C₁₄H₁₄Cl₂N₂OZn in P1̄; rVV10; volume per atom: 10.6 Å³/atom [experiment: volume 11.29 Å³/atom (293 K, diffraction)]